Crystal, Symmetry, System, experiment, Method, Remark, Result
Mg2CdPbO4, P4mm, -, -, LDA, -, theoretical band gap 0.23 eV
zirconium monophosphide, Fm3̄m, -, -, WC, -, density of states within about 0.2 eV of the Fermi level 0.469 states/eV per atom; mean Fermi velocity 7.790 10⁵ m/s
SnPbO₂, P4mm, -3% biaxial strain in the (001) plane, -, PBE+D3(BJ), -, volume 18.1 Å³ per atom
GeSi₁₅, Amm2, -0.8% biaxial strain in the (010) plane, -, PBE, -, theoretical band gap 0.43 eV
Nb₃N₂, R3̄m, -, -, PBEsol, doubtful: it includes the strain energy of another functional's geometry, formation energy -1.19 eV per atom
Zn₂SeTe, P4̄m2, -, -, PET-OMAD-S (machine-learned potential), -, bulk modulus 55 GPa
Mg₂Cd₄Se₃Te₃, P3m1, -, -, PBEsol, -, theoretical smallest direct gap 0.423 eV
SnSi4Ge5, Cm, +1.5% uniaxial strain along [010], -, PBEsol, -, longest distance from Sn to its first shell of neighbours 2.626 Å
In₂GaTe₃, P3̄m1, -, -, PET-OMAD-S (machine-learned potential), -, lowest optical phonon at the zone centre (negative if imaginary) 61.64 cm⁻¹
15R-zinc sulfide, -, started as R3m (form 2), -, r²SCAN, -, energy relative to the R3m (form 1) structure -0.47 meV/atom
thallium iodide, -, "2D sheet, +1% biaxial strain in its plane", -, HSE06@PBE, -, theoretical band gap 3.38 eV
1T-tantalum diselenide, -, -1.5% biaxial strain in the (0001) plane, -, LDA, -, lowest optical phonon at the zone centre (negative if imaginary) 159.7 cm⁻¹
RbCuAlN2, P-4m2, +1% biaxial strain in the (001) plane, -, LDA, -, magnetic moment 0.00 μB per atom
GaScO₃, R32, on the lattice of GaAlO3, -, r²SCAN, -, electron effective mass 1.18 electron masses
CoAuIn₄, R3̄m, -, -, CHGNet 0.3.0 (machine-learned potential), -, volume 22.1 Å³ per atom
Ti3MoRuCo, P4mm, +0.5% biaxial strain in the (001) plane, -, MACE-MPA-0 (machine-learned potential), -, volume 14.6 Å³ per atom
PVO₄, Cmmm, -1.2% biaxial strain in the (001) plane, "unstrained PVO4 (Cmcm): ordered moment = 0.8 μB (for V, 2 K, neutron powder diffraction)", r²SCAN, -, largest spin moment on one atom 1.312 μB
SrCrI₆O₁₈, R3, -, -, PBE+U, -, largest spin moment on one atom 2.170 μB
MnFe₃, C2/m, at 2 GPa, -, LDA, -, density of states within about 0.2 eV of the Fermi level 1.610 states/eV per atom; mean Fermi velocity 2.965 10⁵ m/s; largest spin moment on one atom 0.000 μB
RuFeTe4, P2/m, +1% uniaxial strain along [010], -, MACE-MPA-0 (machine-learned potential), -, volume 22.6 Å³ per atom
CuPt-ordered GaAlAs₂, R3m, +0.75% uniaxial strain along [0001], -, r²SCAN, -, theoretical smallest direct gap 1.309 eV
B1 iron(II) oxide, -, started as R-3m, -, SCAN, doubtful: it includes the strain energy of another functional's geometry, energy relative to the rocksalt structure 0.03 meV/atom
tin monosulfide, Imm2, -, "SnS (alpha-SnS, orthorhombic Pnma): band gap = 1.05 eV", LDA+SOC, doubtful: so small a gap may close between the k-points, theoretical band gap 0.07 eV
WMo₃S₃Se₅, P3m1, -, -, PBE+D3(BJ), doubtful: the gap is so narrow that the bands may be inverted, electron effective mass 0.63 electron masses
PbHfO3, Amm2, -1.2% biaxial strain in the (100) plane, -, PBEsol, -, electron effective mass 0.32 electron masses
CoIr2, P-3m1, -, -, PBEsol, -, density of states within about 0.2 eV of the Fermi level 1.057 states/eV per atom; mean Fermi velocity 4.629 10⁵ m/s; spin polarisation near the Fermi level -17.67 %; largest spin moment on one atom 1.561 μB
NaCl-type lanthanum arsenide, -, -, volume = 29.09 Å³/atom (diffraction), LDA, -, volume 27.9 Å³ per atom
scandium phosphate, I4̄, -, -, PBEsol, -, lowest optical phonon at the zone centre (negative if imaginary) 19.36 cm⁻¹; mean electronic relative permittivity 2.292; long-wavelength refractive index (mean over directions) 1.514; birefringence (extraordinary less ordinary index) 0.000
CdZn₃S₄, P3m1, -, -, MACE-MPA-0 (machine-learned potential), -, volume 21.7 Å³ per atom
YScGaN₃, P3m1, on the lattice of YScInN3, -, HSE06, -, theoretical band gap 2.05 eV
Au₃Bi₃In₂Sn, P3m1, +3% biaxial strain in the (0001) plane, -, PET-OMAD-S (machine-learned potential), -, volume 26.4 Å³ per atom
CuGaSn₂O₆, R3, -, -, SevenNet-0 (machine-learned potential), -, shear modulus (Hill average) 48.88 GPa; Young's modulus (Hill average) 131.7 GPa; elastic constant C11 262.6 GPa; elastic constant C12 141.2 GPa; elastic constant C13 89.33 GPa; elastic constant C33 173.3 GPa